[DFT-r2SCAN] cotunnite HfO2: mean atomic volume = 9.9 Å^3/atom [experiment: HfO2 (P21/c): volume 11.53 Å³/atom (diffraction)]
[DFT-r2SCAN] (11-20)-oriented La5Si3O13 surface [P63/m, hexagonal]: surface formation energy = 0.75 J/m^2
[DFT-HSE06] thortveitite-type Sc2Ge2O7 [C2/m, monoclinic]: theoretical electronic band gap = 6.28 eV
[r²SCAN+rVV10] InTa3 [P4/mmm, tetragonal]: theoretical electronic band gap = 0.00 eV
[r²SCAN+rVV10] chalcopyrite GaLiTe2: mean atomic volume = 29.5 Å^3/atom
[DFT-r2SCAN] (110)-oriented B2 RuTa surface: electron work function = 4.47 eV
[DFT-r2SCAN] Rb4TlBiI10O30 [C2, monoclinic]: ρ = 5.21 g/cm3, energy above the convex hull of competing phases = 9 meV per atom, atomisation energy per atom = 2.98 eV per atom
[r²SCAN+rVV10] In2MgGeN4 [Pc, monoclinic]: formation energy from the elements = -0.46 eV per atom